Simulation summary

## Fe<sub>9</sub>PtPd<sub>2</sub> in P4/mmm, #123, (001) in-plane biaxial strain of +1%
rev-vdW-DF2 results
DOS within ~0.4 eV of E<sub>F</sub>: 1.184 states/eV per atom
DOS spin polarization near E<sub>F</sub>: -44.89 %
largest single-site spin moment (m<sub>max</sub>): 2.678 μB

## CdZn3O4, sheet
GGA-PBEsol results
remark: doubtful
electron affinity χ: 4.4 eV

## HgZnSe<sub>2</sub> in P3m1, #156
SevenNet-0 (machine-learned potential) results
elastic stiffness constant C<sub>44</sub>: 12.57 GPa
VRH Poisson's ratio: 0.362
polycrystalline P-wave velocity: 3.184 km s⁻¹
speed of sound (shear waves, polycrystal): 1.480 km s⁻¹
Debye characteristic temperature from elastic data: 165.1 K

## ZnPtO<sub>3</sub> in Cmcm, #63
r²SCAN results
calculated band gap: 1.5 eV

## LuNi<sub>2</sub>B<sub>2</sub>C in I4/mmm, #139, pressurized to 4 GPa
optB86b-vdW results
DOS within ~0.2 eV of E<sub>F</sub>: 0.486 states/eV per atom

## Sc<sub>2</sub>GaN<sub>3</sub> in Immm, #71, using the Sc<sub>2</sub>InN<sub>3</sub> cell parameters
GGA-PBEsol results
bulk modulus: 141 GPa

## WMoS<sub>2</sub>Se<sub>2</sub> in P-6m2, #187
rev-vdW-DF2 results
atomic volume: 19 Å^3/atom

## Ni in I4/mmm, #139
EAM (force field) results
atomic volume: 11 Å^3/atom
measured: Ni (Fm-3m): volume 10.94 Å³/atom (293 K, diffraction)

## MgPbAs<sub>2</sub> in P3m1, #156
GGA-PBEsol results
DOS within ~0.2 eV of E<sub>F</sub>: 0.132 states/eV per atom

## anatase HfO<sub>2</sub> in I4<sub>1</sub>/amd, #141
SCAN results
calculated band gap: 5.0 eV
measured: HfO2 (monoclinic, P21/c): band gap 5.8 eV

## In<sub>5</sub>SbAs<sub>4</sub> in I-4m2, #119
PET-OMat-S (machine-learned potential) results
atomic volume: 31 Å^3/atom

## MgHfO<sub>3</sub> in Cmce, #64
LAK results
conduction-band effective mass: 0.60 m_0

## Pd<sub>6</sub>Li<sub>6</sub>Zn<sub>2</sub>SnGe in Fmm2, #42
DFT-LDA results
atomic volume: 14 Å^3/atom

## C15 CaAl<sub>2</sub> in Fd-3m, #227
DFT-LDA results
DOS within ~0.2 eV of E<sub>F</sub>: 0.477 states/eV per atom

## Ag<sub>2</sub>CrGeO<sub>5</sub> in P4/nmm, #129
PBE+U results
a-axis lattice constant: 6.783 angstrom
cell length c: 5.310 angstrom

## Ti<sub>2</sub>Pt<sub>3</sub>Se<sub>10</sub> in P-3m1, #164, (11-20) in-plane biaxial strain of -0.5%
PBE+D3(BJ) results
strain component in the direction normal to (11-20): 0.262 %

## zincblende BP, -1% [110] uniaxial strain
r²SCAN results
atomic volume: 12 Å^3/atom
measured: unstrained BP (F-43m): volume 11.77 Å³/atom (diffraction)

## InGaAsBi in R3m, #160
GGA-PBEsol results
remark: without LO-TO splitting
highest Γ-point phonon frequency: 231 cm-1

## In3Sc2N5 in R-3m
GGA-PBEsol results
minimum optical phonon frequency ω<sub>min</sub> at the Γ point (imaginary modes negative): 77.33 cm-1

## PbCl<sub>2</sub>, two-dimensional crystal, uniaxially strained by +1% along a shortest lattice vector, transverse dimensions unchanged
RPBE results
calculated minimum vertical band gap: 3.738 eV

## CdZn4Se5 in I-4m2
PBE+D3(BJ) results
remark: doubtful: it includes the strain energy of another functional's geometry
enthalpy of formation: -0.6 eV per atom

## CoMnP in P-62m, #189, -0.75% [1-100] uniaxial strain
GGA-PBEsol results
DOS within ~0.2 eV of E<sub>F</sub>: 0.615 states/eV per atom
DOS spin polarization near E<sub>F</sub>: -19.62 %
largest single-site spin moment (m<sub>max</sub>): 2.609 μB
E<sub>strain</sub>: 0.596 meV atom⁻¹
stress along the uniaxial loading direction (positive for tension): -2.163 GPa

## K<sub>2</sub>S<sub>3</sub> in Cmc2<sub>1</sub>, #36, (001) in-plane biaxial strain of +3%
WC results
E<sub>strain</sub>: 5.870 meV atom⁻¹
average in-plane stress (tensile positive): 1.132 GPa

## Ge<sub>9</sub>Si<sub>5</sub> in R3m, #160, (0001) plane strained biaxially by +1.6%, remaining dimensions unchanged
GGA-PBEsol results
calculated band gap: 0.3 eV

## TiCrSi<sub>4</sub> in P2, #3
GGA-PBE results
enthalpy of formation: -0.4 eV per atom

## Zn<sub>5</sub>STe<sub>4</sub> in R3m, #160
GGA-PBE results
calculated band gap: 0.4 eV

## CuScO<sub>2</sub> in R3m, #160
GGA-PBEsol results
D<sub>calc</sub>: 4.739 g/cm^3
mean nearest-neighbour (NN) spacing: 1.974 angstrom
a-axis lattice constant: 3.430 angstrom
cell length c: 14.49 angstrom
mean Sc-site bond distance (CN = 4): 2.013 angstrom

## CoHf<sub>2</sub> in Fm-3m, #225
SCAN results
DOS within ~0.2 eV of E<sub>F</sub>: 0.704 states/eV per atom
avg. Fermi velocity v<sub>F</sub>: 4.161 10⁵ m/s

## Zn<sub>3</sub>Pb<sub>5</sub>O<sub>8</sub> in P4mm, #99
PBE+D3(BJ) results
calculated band gap: 0.5 eV

## SiSn in P6<sub>3</sub>mc, #186
r²SCAN results
D<sub>calc</sub>: 4.487 g/cm^3
mean nearest-neighbour (NN) spacing: 2.600 angstrom
a-axis lattice constant: 4.237 angstrom
cell length c: 6.990 angstrom
mean Sn-site bond distance (CN = 4): 2.603 angstrom

## C14 TiFe<sub>2</sub>, (0001) in-plane biaxial strain of -2.4%
GGA-PBEsol results
DOS within ~0.4 eV of E<sub>F</sub>: 1.202 states/eV per atom
DOS spin polarization near E<sub>F</sub>: -2.29 %
largest single-site spin moment (m<sub>max</sub>): 0.599 μB
measured: TiFe2 (P63/mmc): ordered moment 1.4 μB (for Fe, the largest, on the 6h site, at 4 K)

## RuPd<sub>2</sub>Co<sub>3</sub>Si<sub>3</sub> in Amm2, #38, [001], [100] shear strain component = +0.75%
GGA-PBEsol results
magnetic moment: 0.2 μ_B/atom